Computed values

| compound | space group | method | bulk modulus [GPa] | expt. |
|---|---|---|---|---|
| rhombohedral Ga2Se3 | No. 167 | r²SCAN | 75 | Ga2Se3 (Cc): bulk modulus = 51 GPa (powder, high-pressure X-ray diffraction) |